Computed values

Calculations on Zr2Co2Ag (C2/m) with AM05 yield a magnetization M of 0.08 μB per atom.
Calculations on Ti2MoCr (Fm-3m) with GGA-PBEsol (remark: not the ground state; doubtful: two programs disagree under PBEsol) yield a magnetization M of 0.51 μB per atom.
Calculations on Mn2Fe2HfZrSi4 (C222) with r2SCAN+rVV10 yield a magnetization M of 0.97 μB per atom.
With r2SCAN+SOC, we obtain for cubic ScMnCuPt (#216) a magnetization M of 1.08 μB per atom.
Calculations on cubic VTlF3 (#221) with rSCAN yield a magnetization M of 0.00 μB per atom.
With r2SCAN meta-GGA, we obtain for orthorhombic Mn5Si (#65) (remark: doubtful) a magnetization M of 0.43 μB per atom.
Calculations on tetragonal BaCo2Sb2 (#139) with r2SCAN meta-GGA yield a magnetization M of 0.42 μB per atom.
With PBEsol+SOC, we obtain for MnPtCu2 (I4/mmm) a magnetization M of 1.02 μB per atom.
Calculations on rhombohedral Ti2Te3 (#166) with rev-vdW-DF2 yield a magnetization M of 0.29 μB per atom.
Calculations on CsCl-type FeV (-1% biaxial strain in the (001) plane) with r2SCAN meta-GGA (remark: doubtful) yield a magnetization M of 0.40 μB per atom. In experiments on unstrained FeV (Pm-3m), the net moment is 0.41 μB/atom (roughly).
Calculations on tetragonal TiTaCoAl5 (#123) with AM05 (remark: not the ground state) yield a magnetization M of 0.24 μB per atom.
Calculations on tetragonal Cr5FeIr2N2 (#139) with r2SCAN meta-GGA (remark: doubtful: two programs disagree under PBEsol) yield a magnetization M of 0.97 μB per atom.
With DFT-LDA, we obtain for rhombohedral InFeNAs (#160) a magnetization M of 0.16 μB per atom.
With GGA-PBEsol, we obtain for TaRe2S5Se (P3m1) a magnetization M of 0.00 μB per atom.
With optPBE-vdW, we obtain for trigonal Cd2MnCl6 (#162) a magnetization M of 0.56 μB per atom.
Calculations on cubic Co7Al (#225) with r2SCAN meta-GGA yield a magnetization M of 1.46 μB per atom.
With LAK, we obtain for CuAl2-type iron digermanide (+2.4% biaxial strain in the (110) plane, other dimensions held) a magnetization M of 0.67 μB per atom.
Calculations on ScZrRuCo (F-43m) (on the lattice of ScZrRuIr) with GGA-PBEsol yield a magnetization M of 0.01 μB per atom.
With GGA-PBEsol, we obtain for rhombohedral GdYIr3Ga (#160) a magnetization M of 1.17 μB per atom.
Calculations on tetragonal LaCoNiP2 (#119) with DFT-LDA yield a magnetization M of 0.10 μB per atom.
With r2SCAN meta-GGA, we obtain for CoPdAgIn (Pmmm) (+3% shear strain between [001] and [010]) a magnetization M of 0.44 μB per atom.
With rSCAN, we obtain for cubic VMnIn2 (#216) a magnetization M of 1.83 μB per atom.
Calculations on HfMnAu4 (P4/mmm) with rSCAN yield a magnetization M of 0.70 μB per atom.
With GGA-PBEsol, we obtain for MgFePt2 (P4/mmm) a magnetization M of 0.86 μB per atom.
With MS-PBEl, we obtain for cubic RuRh2In (#225) a magnetization M of 0.98 μB per atom.
With PBEsol+SOC, we obtain for CeSH (P63/mmc) (on the lattice of CeSeH) a magnetization M of 0.32 μB per atom.
Calculations on orthorhombic TaRuFeZn (#44) with r2SCAN meta-GGA yield a magnetization M of 0.24 μB per atom.
With DFT-LDA, we obtain for cubic CoPt3 (#221) (+1.5% biaxial strain in the (001) plane) a magnetization M of 0.73 μB per atom. As measured, unstrained Co0.25Pt0.75 (Pm-3m) has a saturation moment per atom of 0.7 μB.
Calculations on Ca2MnN2 (C2/m) with DFT-LDA (remark: not the ground state) yield a magnetization M of 0.18 μB per atom.
With GGA-PBEsol, we obtain for ScRhFeCd (F-43m) a magnetization M of 0.44 μB per atom.
Calculations on full-Heusler MnCo2Si (+1% biaxial strain in the (001) plane, other dimensions held) with LAK yield a magnetization M of 1.25 μB per atom. In experiments on unstrained MnCo2Si (L2_1 Heusler, Fm-3m), the saturation moment per atom is 1.25 μB.
With GGA-PBEsol, we obtain for tetragonal LuTi2Mn3 (#123) a magnetization M of 0.56 μB per atom.